Simulation summary

Within r²SCAN, tetragonal CaIrPdSi2 in I-4m2 is found to have an atomic volume of 16.9 Å^3/atom.
Within PBEsol, MgO: MgO with 1 C, 1 O and 3 H added, and 1 Mg removed, in charge state +1, structure d65815 is found to have an energy difference ΔE with respect to the starting configuration of 0.27 eV.
Within r²SCAN, rhombohedral CdHfO3 (cadmium hafnate) in R-3 is found to have an atomic volume of 13.1 Å^3/atom.
An oxygen self-interstitial in orthorhombic KBaVO4 in Pnma was studied in r²SCAN, where its single-atom oxygen binding energy in the host equals -0.85 eV, its excess volume of the cell with one added O atom over the pristine cell equals 12.2 Å^3 and its change in total magnetization of the cell upon insertion of one O atom equals 0.00 μ_B.
trigonal Ti2Nb4O2N5 in P-3m1 was studied in r²SCAN, where its atomic volume equals 10.7 Å^3/atom.
Within r²SCAN, the (101) surface of SrNiGe in Pnma (no spin) is found to have a surface energy per unit area of 0.77 J m-2.
Within r²SCAN, orthorhombic ZnBe2O3 in Cmc21 is found to have an incompressibility of 193 GPa.
Within HSE06, tetragonal Li3Mg2SbTe2 in I-4m2 is found to have a calculated bandgap energy of 2.56 eV.
Within PBE, orthorhombic Lu3In5 in Cmcm is found to have a net magnetization of 0.00 μB/atom.
selenium in Al28Ga20N48 was studied in r2SCAN (Freysoldt), where its (+/−) level depth equals -0.543 eV and its vertical ionization energy of the defect equals 0.0799 eV.
Within r2SCAN+rVV10, PbTh3Si4O16 in Cm is found to have a formation energy from the elements of -3.21 eV/atom.
Within r²SCAN, trigonal BaCa2N2 in P-3m1 is found to have a formation energy from the elements of -0.77 eV/atom.
In the lab, Sm2O3 (C2/m) shows a volume of 14.97 Å³/atom (diffraction). rhombohedral Sm2O3 (samarium sesquioxide) in R-3c was studied in r²SCAN, where its atomic volume equals 15.9 Å^3/atom.
orthorhombic CeRhAs in Pnma was studied in HSE06, where its calculated bandgap energy equals 0.47 eV.
Within RPBE, the (111) facet of cubic IrInSn in F-43m is found to have an adsorption energy of atomic carbon at the GGA-RPBE level of 3.59 eV, an energy of adsorption of CH3 (GGA-RPBE) of 0.89 eV and an energy of adsorption of C minus that of CH3 using the Hammer–Hansen–Nørskov revised PBE (RPBE) functional of 2.70 eV.
Within HSE06, MgSnI4 in P-3m1 is found to have a calculated bandgap energy of 2.61 eV.